First-principles data

monoclinic NbMo3O11 (space group Cm) / DFT (r2SCAN) / average volume per atom: 13.9 Å3/atom
triclinic Hg5Al2Br8 (space group P-1) / r²SCAN+D4 / average volume per atom: 32.6 Å3/atom
Cs2CoO2 (space group I4/mmm) / r²SCAN+rVV10 / average volume per atom: 26.0 Å3/atom
tetragonal ordered SmMg2.5Cd0.5Ni (space group P4/m) / DFT (r2SCAN) / average volume per atom: 21.3 Å3/atom
tetragonal Ra2OSe (space group P4/nmm) / DFT (r2SCAN) / average volume per atom: 32.5 Å3/atom
monoclinic La3Re2O10 (space group C2/m) / DFT (r2SCAN) / average volume per atom: 13.3 Å3/atom; vs experimental value: volume 13.31 Å³/atom (diffraction)
triclinic Fe4Br2Cl13 (space group P1) / r²SCAN+rVV10 / average volume per atom: 24.8 Å3/atom
orthorhombic CsCu2Cl3 (space group Cmcm) / HSEsol / average volume per atom: 25.9 Å3/atom; vs experimental value: volume 26.32 Å³/atom (diffraction)
cubic Sr4Cu3MnO9 (space group Pm-3n) / DFT (r2SCAN) / average volume per atom: 12.9 Å3/atom
LiAl(SO4)2 (space group P-4) / DFT (r2SCAN) / average volume per atom: 14.6 Å3/atom
orthorhombic TiAlSi (space group Cmcm) / DFT (r2SCAN) / average volume per atom: 14.9 Å3/atom
rhombohedral MgTi2O4 (space group R3m) / DFT (r2SCAN) / average volume per atom: 10.9 Å3/atom
cubic thallium magnesium chloride (space group Pm-3m) / r²SCAN+rVV10 / average volume per atom: 24.1 Å3/atom
tetragonal K3AuH5 (space group I4/mcm) / DFT (r2SCAN) / average volume per atom: 18.2 Å3/atom
orthorhombic CsYHgF6 (space group Pmmm) / DFT (r2SCAN) / average volume per atom: 22.4 Å3/atom
EuAu6Si3 (space group Cmmm) / DFT (r2SCAN) / average volume per atom: 19.5 Å3/atom
tetragonal Cr5GaGe2 (space group I4/mcm), no spin / DFT (r2SCAN) / average volume per atom: 12.4 Å3/atom
BeMn2N3 (space group I-4m2) / r²SCAN+rVV10 / average volume per atom: 9.5 Å3/atom
trigonal PbMg(TeO3)2 (space group P-3m1) / DFT (r2SCAN) / average volume per atom: 18.7 Å3/atom
orthorhombic MnTa2NbS8 (space group Pmm2) / r²SCAN+rVV10 / average volume per atom: 19.1 Å3/atom
rhombohedral yttrium iodide (space group R-3) / r²SCAN+D4 / average volume per atom: 43.5 Å3/atom; vs experimental value: volume 42.23 Å³/atom (293 K, diffraction)
tetragonal Sr2CrMoO6 (space group I4/m) / r²SCAN+U / average volume per atom: 12.1 Å3/atom
hexagonal ScMgAg (space group P-62m) / DFT-PBE / average volume per atom: 21.1 Å3/atom
BaPbFe4O8 (space group P312) / r²SCAN+U / average volume per atom: 15.8 Å3/atom
monoclinic lithium orthosilicate (space group C2) / DFT (r2SCAN) / average volume per atom: 9.1 Å3/atom
tetragonal NbTcO4 (space group P-42_1m) / DFT (r2SCAN) / average volume per atom: 11.3 Å3/atom
Rb2MnFeS4 (space group C2) / DFT (r2SCAN) / average volume per atom: 27.5 Å3/atom
FeCoPt2 (space group P4/mmm) / r²SCAN+rVV10 / average volume per atom: 13.5 Å3/atom
hexagonal MoFeP (space group P-62m) / DFT (r2SCAN) / average volume per atom: 12.2 Å3/atom
monoclinic FeCr4VS8 (space group P2/m) / DFT (r2SCAN) / average volume per atom: 16.9 Å3/atom
tetragonal UCoNiSi2 (space group P4/nmm) / DFT (r2SCAN) / average volume per atom: 14.8 Å3/atom
rocksalt samarium bismuthide / DFT (r2SCAN) / average volume per atom: 33.2 Å3/atom; vs experimental value: volume 32.19 Å³/atom (diffraction)